DFT results

Ba3NF3 (P21/m), P substituting for N, 1 in 4
functional: MS1
computed largest spacing between adjacent energy levels near the Fermi level: 1.631 eV
computed highest occupied to lowest unoccupied eigenvalue gap: 1.631 eV

Pb8S7Se (Cmmm), Cl_S center (site 2 of 3), 1 in 14
functional: TASK
computed largest spacing between adjacent energy levels near the Fermi level: 1.359 eV
computed highest occupied to lowest unoccupied eigenvalue gap: 0.000 eV

cubic magnesium nitride, Sn_Mg center, 1 in 24
functional: GGA-PBEsol
computed largest spacing between adjacent energy levels near the Fermi level: 0.853 eV
computed highest occupied to lowest unoccupied eigenvalue gap: 0.114 eV
expt.: undoped Mg3N2 (Ia-3): band gap 2.8 eV

magnesium orthosilicate (I-42d)
functional: r²SCAN
computed largest spacing between adjacent energy levels near the Fermi level: 5.373 eV
computed highest occupied to lowest unoccupied eigenvalue gap: 5.373 eV
expt.: Mg2SiO4 (forsterite, Pnma): band gap 8.4 eV (single crystal)

cadmium zinc sulfide CdZnS2 (Pm), Se_S center (site 4 of 8), 1 in 16
functional: HSE
computed largest spacing between adjacent energy levels near the Fermi level: 2.358 eV
computed highest occupied to lowest unoccupied eigenvalue gap: 2.358 eV

KCr3S5 (C2/m), neutral Cr vacancy (site 4 of 4), 36-atom cell
functional: ωB97X
remark: not the ground state; doubtful
computed largest spacing between adjacent energy levels near the Fermi level: 4.724 eV
computed highest occupied to lowest unoccupied eigenvalue gap: 4.724 eV
net spin magnetization integrated over the cell: 30 Bohr magnetons

titanium vanadium oxide TiVO3 (R3c)
functional: HSE
computed largest spacing between adjacent energy levels near the Fermi level: 1.038 eV
computed highest occupied to lowest unoccupied eigenvalue gap: 1.038 eV
maximum local spin moment: 2.299 Bohr magnetons

cesium silver gold selenide CsAgAu2Se2 (C2/m)
functional: HSE
computed largest spacing between adjacent energy levels near the Fermi level: 2.337 eV
computed highest occupied to lowest unoccupied eigenvalue gap: 2.337 eV

francium silver indium chloride Fr2AgInCl6 (Fm-3m)
functional: TM
computed largest spacing between adjacent energy levels near the Fermi level: 1.357 eV
computed highest occupied to lowest unoccupied eigenvalue gap: 1.357 eV

strontium copper oxide Sr5Cu2O8 (I4/mmm), Ca_Sr center (site 2 of 2), 1 in 15
functional: HSE
computed largest spacing between adjacent energy levels near the Fermi level: 2.081 eV
computed highest occupied to lowest unoccupied eigenvalue gap: 2.081 eV

CoAsO4 (Pnc2), Sn_As center, 1 in 4
functional: HSE
remark: doubtful
computed largest spacing between adjacent energy levels near the Fermi level: 1.767 eV

mercury zinc sulfide HgZn7S8 (P3m1)
functional: LC-ωPBE
computed largest spacing between adjacent energy levels near the Fermi level: 7.263 eV
computed highest occupied to lowest unoccupied eigenvalue gap: 7.263 eV

stannite-type Cu2CdSiTe4, Ge_Te center, 12.5% Ge
functional: HSE
computed largest spacing between adjacent energy levels near the Fermi level: 0.406 eV
computed highest occupied to lowest unoccupied eigenvalue gap: 0.000 eV

LaCrP2O8 (P-3)
functional: PBE0
computed largest spacing between adjacent energy levels near the Fermi level: 6.130 eV
computed highest occupied to lowest unoccupied eigenvalue gap: 6.130 eV
maximum local spin moment: 2.584 Bohr magnetons

MgZrNb2O8 (C2), neutral O vacancy (site 2 of 4), 24-atom cell
functional: r2SCAN+rVV10
computed largest spacing between adjacent energy levels near the Fermi level: 2.293 eV
computed highest occupied to lowest unoccupied eigenvalue gap: 1.089 eV

Cd5ZnS2Se4 (P31m)
functional: HSE
computed largest spacing between adjacent energy levels near the Fermi level: 1.864 eV
computed highest occupied to lowest unoccupied eigenvalue gap: 1.864 eV

wurtzite-derived Mg2PN3, In_P center, 1 in 8
functional: PBEsol+D3(BJ)
computed largest spacing between adjacent energy levels near the Fermi level: 2.885 eV
computed highest occupied to lowest unoccupied eigenvalue gap: 0.000 eV
expt.: undoped Mg2PN3 (Cmc21): band gap 5.3 eV (powder, N K-edge X-ray emission and absorption spectroscopy)

Li8N2Te (I41md)
functional: HSE
computed largest spacing between adjacent energy levels near the Fermi level: 3.411 eV
computed highest occupied to lowest unoccupied eigenvalue gap: 3.411 eV

barium silver fluoride BaAgF5 (P-1)
functional: HISS
remark: doubtful
computed largest spacing between adjacent energy levels near the Fermi level: 4.588 eV

Cu3Mo2O9 (P-1), H substituting for O (site 3 of 9), 1 in 18
functional: HSE
remark: doubtful
computed largest spacing between adjacent energy levels near the Fermi level: 1.028 eV

Cu2ZnSiS2Te2 (C2)
functional: GW (G0W0@r2SCAN)
computed largest spacing between adjacent energy levels near the Fermi level: 1.549 eV
computed highest occupied to lowest unoccupied eigenvalue gap: 1.549 eV

In2GaAl3Sb6 (Pm), neutral Ga-on-In antisite (site 1 of 2), 24-atom cell
functional: r2SCAN+rVV10
computed largest spacing between adjacent energy levels near the Fermi level: 0.637 eV
computed highest occupied to lowest unoccupied eigenvalue gap: 0.637 eV

cobalt iodide CoI3 (C2/m), neutral H_i center, 32-atom cell
functional: rVV10
computed largest spacing between adjacent energy levels near the Fermi level: 0.413 eV
computed highest occupied to lowest unoccupied eigenvalue gap: 0.413 eV

triclinic La2W2O9
functional: DSH
computed largest spacing between adjacent energy levels near the Fermi level: 5.745 eV
computed highest occupied to lowest unoccupied eigenvalue gap: 5.745 eV